Simulation summary

Eu2H3Cl (P-3m1) | r2SCAN+U, with Eu²⁺ and U = 5 eV | band gap calculated using r²SCAN+U with explicit 4f electrons 0.93 eV
Cs2CrCl4 (Cmce) | r2SCAN | average volume per atom 32.2 Å³ per atom
In5S5Cl (P21/m) | r2SCAN+rVV10 | average volume per atom 23.8 Å³ per atom [expt.: volume = 23.65 Å³/atom (diffraction)]
ordered W0.5Mo0.5F3 (P4/mmm), element: W | r2SCAN+U+V (U and V by linear response) | largest magnetic moment on any atom calculated with r2SCAN+U+V 1.74 μ_B
SnCl2 (Pmn21) | r2SCAN+rVV10 | average volume per atom 25.8 Å³ per atom [expt.: SnCl2 (Pnma): volume = 26.49 Å³/atom (diffraction)]
Na2PtH4 (I4/mmm) | the RPA on formation and cohesion (on PBE's orbitals) | E_f (RPA) -0.38 eV per atom
LuBiO2Se (P21/m) | r2SCAN+D4 | average volume per atom 18.5 Å³ per atom
NiVO(PO4) (C2/m) | r2SCAN+U | E_form -2.25 eV per atom